Computed values

## CaPd₂PAs (space group I4mm)
r2SCAN-L results
atomic volume: 18.0 Å³ per atom

## PtS (space group P4₂/m), ε_[110] = -4.5%, uniaxial
GFN1-xTB (tight binding) results
atomic volume: 17.7 Å³ per atom
expt.: unstrained PtS (P42/mmc): volume 18.36 Å³/atom (diffraction)